Calculated properties

DFT (LDA) run on CdAg2SiSeTe3 (Cm), -3.6% equibiaxial strain in (100) finished: theoretical electronic band gap = 0.19 eV
M06-HF run on ordered Cd0.5Hg0.5S (P-4m2), under 8 GPa finished: theoretical electronic band gap = 6.01 eV
DFT-HSE06 run on intermetallic SrTiPt2In (I-4m2) finished: theoretical electronic band gap = 0.00 eV
DFT-HSE06 run on Al2ZnO4 spinel, uniaxially strained by -2.25% along [110] finished: theoretical electronic band gap = 5.96 eV
BEEF-vdW run on silver indium gallium telluride Ag3InGa2Te6 (C2) finished: theoretical electronic band gap = 0.00 eV
DFT-HSE06 run on ordered PbHf0.5Zr0.5O3 (Imm2) finished: theoretical electronic band gap = 2.83 eV
PBEsol+SOC run on ZrPtGe (F-43m), at 6 GPa finished: theoretical electronic band gap = 0.98 eV
DSH run on Sb2S2Se (R-3m) finished: theoretical electronic band gap = 0.94 eV; vs experimental value: Sb2S2Se (alloy, Pnma): band gap 1.42 eV (film, optical transmission)
HISS run on Pd3Ge (Pm-3m), on the lattice of Pd3Sn finished: theoretical electronic band gap = 0.00 eV
GAM run on Ta4CO (C2/m) finished: theoretical electronic band gap = 0.00 eV
DFT-PBEsol run on VPt2Al (Fm-3m) finished: theoretical electronic band gap = 0.00 eV
DFT-HSE06 run on calcium scandium lithium sulfide CaScLiS3 (C2/m) finished: theoretical electronic band gap = 2.23 eV
DFT-HSE06 run on intermetallic ScAlGa (Cmcm) finished: theoretical electronic band gap = 0.00 eV
HISS+SOC run on Ba4P2S (Cmce) finished: theoretical electronic band gap = 1.49 eV
GW (G0W0@HSE06) run on AlCdSiN3 (P21) finished: theoretical electronic band gap = 3.78 eV
DFT-HSE06 run on ordered Sn0.25Ge0.75S0.5Se0.5 (R3m) finished: theoretical electronic band gap = 0.59 eV
SCAN run on Sn2HfGeO8 (Cmm2) finished: theoretical electronic band gap = 2.45 eV
LAK run on Heusler AlRh2Mn finished: theoretical electronic band gap = 0.00 eV
HISS run on niobium nitride NbN (P-62m) finished: theoretical electronic band gap = 0.00 eV; vs experimental value: NbN (Fm-3m): band gap 0 eV (a metal, no gap)
DFT-HSE06 run on MoIrGeSi (P4mm) finished: theoretical electronic band gap = 0.00 eV
r²SCAN0 run on tiemannite (HgSe), (111)-plane biaxial strain: -3%, cell clamped out of plane finished: theoretical electronic band gap = 0.74 eV; vs experimental value: unstrained HgSe (F-43m): band gap 0.0 eV (zero-gap material)
DFT-PBEsol run on intermetallic TaMoCo2 (Cmmm) finished: theoretical electronic band gap = 0.00 eV
r²SCAN+SOC run on TaWMo2N4 (P-3m1) finished: theoretical electronic band gap = 0.00 eV
r²SCAN50 run on ordered Si0.25Ge0.75O2 (P-4), +2.4% equibiaxial strain in (001) finished: theoretical electronic band gap = 10.06 eV